First-principles data

Q: What does HSE06 give for Hf1 O7 V2 (space group P6<sub>3</sub>/mmc)?
A: The computed direct band gap is 4.05 eV.

Task: estimate the HSE06 result for N2 W1 Zn1 (space group P6<sub>3</sub>/mmc).
Answer: computed direct band gap 2.23 eV and computed E<sub>g</sub>^SOC 1.20 eV

Q: What does HSE06 give for delta-AlO(OH) (space group Pmn2<sub>1</sub>)?
A: The computed direct band gap is 7.90 eV.

Task: estimate the HSE06 result for Ag1 Fe1 O2 (space group Pna2<sub>1</sub>).
Answer: computed direct band gap 2.44 eV and computed E<sub>g</sub>^SOC 2.12 eV
When Ag1 Fe1 O2 (3-layer polytype, R-3m) is measured, the optical gap is 1.82 eV (powder, diffuse reflectance).

Q: What does HSE06 give for Cs2 Mg1 O2 (space group Ibam)?
A: The computed direct band gap is 3.72 eV, the computed E<sub>g</sub>^SOC is 3.27 eV, the D<sub>calc</sub> is 4.56 g cm⁻³ and the signed distance to the hull of all other phases (positive above) is 54 meV/atom.

Task: estimate the HSE06 result for CdAl2Te4 (space group Pmn21).
Answer: computed direct band gap 2.12 eV

Task: estimate the HSE06 result for CsNaCuTaTe2Se2 (space group Ama2).
Answer: computed direct band gap 2.26 eV and computed E<sub>g</sub>^SOC 2.23 eV

Task: estimate the HSE06 result for Br6 Ca1 Th1 (space group Pmma).
Answer: computed direct band gap 3.26 eV

Q: What does HSE06 give for Cs3 F8 Ga2 H5 N2 (space group P1)?
A: The computed direct band gap is 4.72 eV and the D<sub>calc</sub> is 3.56 g cm⁻³.

Q: What does HSE06 give for Bi2 Ca5 O2 (space group Imma)?
A: The computed direct band gap is 1.63 eV.

Task: estimate the HSE06 result for Ag1 Hg1 O4 V1 (space group Pnma).
Answer: computed direct band gap 3.24 eV

Task: estimate the HSE06 result for Bi12 Hf1 O20 (space group R3).
Answer: computed direct band gap 3.52 eV